First-principles data

Calculations on a (110)-oriented Al₂IrRh surface [P4/mmm] with r2SCAN yield a WF of 5.04 eV.
With r2SCAN, we obtain for a (110)-oriented ordered AgThNTe₀.₅Se₀.₅ surface [P4mm] a surface energy σ of 1.17 J/m².
With HSE06, we obtain for MnO₂Zn [P3m1] a V/N of 12.6 Å^3/atom.
Calculations on MnO₆SnV [P2/c] with r2SCAN+U+rVV10 yield a V/N of 10.4 Å^3/atom.
With r2SCAN, we obtain for Al₂RuSi [P6₃/mmc] a V/N of 14.7 Å^3/atom.
With r2SCAN, we obtain for B₂TiZr₂ [P4/mbm] a V/N of 14.3 Å^3/atom.
With r2SCAN, we obtain for GeO₂Si₂ [P4₂/mnm] a formation energy per atom of -1.53 eV atom⁻¹.
With r2SCAN, we obtain for a (0001)-oriented AlNi₁₈O₃₈ surface [P3̄] (nonmagnetic calculation) a WF of 8.62 eV.
With r2SCAN+rVV10, we obtain for Bi₂O₅Zr [P1̄] a mass density of 8.86 g/cm^3, an energy relative to the most stable decomposition products of 78 meV per atom and an E_coh of 5.35 eV atom⁻¹.
With r2SCAN, we obtain for IrLa₂MnN₄ [I4₁/a] a formation energy per atom of -0.98 eV atom⁻¹.
With HSE06, we obtain for Al₂CrO₅ [Cmcm] a HSE06 Young's modulus of 296 GPa, a shear modulus (HSE06) of 116 GPa, a Heyd–Scuseria–Ernzerhof (HSE06) bulk modulus B of 217 GPa and a maximum Young's modulus E_max of 356 GPa.
With r2SCAN, we obtain for SiY₄Zr [P1̄] a V/N of 28.2 Å^3/atom.
With r2SCAN, we obtain for HfMo3O6 [R-3] a magnetization M of 0.00 Bohr magnetons per atom.
With r2SCAN+U, we obtain for SrFe2O5 [Pbam] a mass density of 4.82 g/cm^3 and an energy relative to the most stable decomposition products of 65 meV per atom.
With r2SCAN, we obtain for Rb2Ti2C9S4 [P-3m1] (remark: the magnetic order is undecided) a site magnetic moment (max.) of 0.63 μ_B, a spontaneous magnetization of 0.06 T, a modulus of the electron spin polarization P(EF) of 74 % and an energy change from FM to the most stable non-FM ordering of 0.0 meV per magnetic atom.
With r2SCAN+rVV10, we obtain for AlGaNi₂S₅ [P4/nmm] a mass density of 3.71 g/cm^3, an energy relative to the most stable decomposition products of 148 meV per atom and an E_coh of 4.21 eV atom⁻¹.
With r2SCAN+rVV10, we obtain for Zn6Mn2As2Te5 [I-4m2] a formation energy per atom of -0.46 eV atom⁻¹.
Calculations on CuF₂MgO [Cc] with r2SCAN yield a calculated band-gap energy of 1.21 eV.
Calculations on BaNi₃Se₄ [I4̄2m] with r2SCAN yield a magnetization M of 0.12 Bohr magnetons per atom.
Calculations on BiInNb₃ [Cmce] with r2SCAN+rVV10 yield a magnetization M of 0.00 Bohr magnetons per atom.
Calculations on Cl₆Cs₂CuFe [I4/mmm] with r2SCAN+U+rVV10 yield a magnetization M of 0.30 Bohr magnetons per atom.
With r2SCAN, we obtain for In₂SrTe₆W [P1̄] a mass density of 5.91 g/cm^3, an energy relative to the most stable decomposition products of 52 meV per atom, an E_coh of 3.45 eV atom⁻¹ and a density of states at the Fermi energy of 0.02 per eV per atom.
Calculations on CuIr2O5 [Pmma] with r2SCAN yield a V/N of 10.9 Å^3/atom.
Calculations on NaS₂V [I4̄2d] with r2SCAN yield a V/N of 23.6 Å^3/atom. Experimentally, NaS2V (R3m) has a volume of 16.98 Å³/atom (diffraction).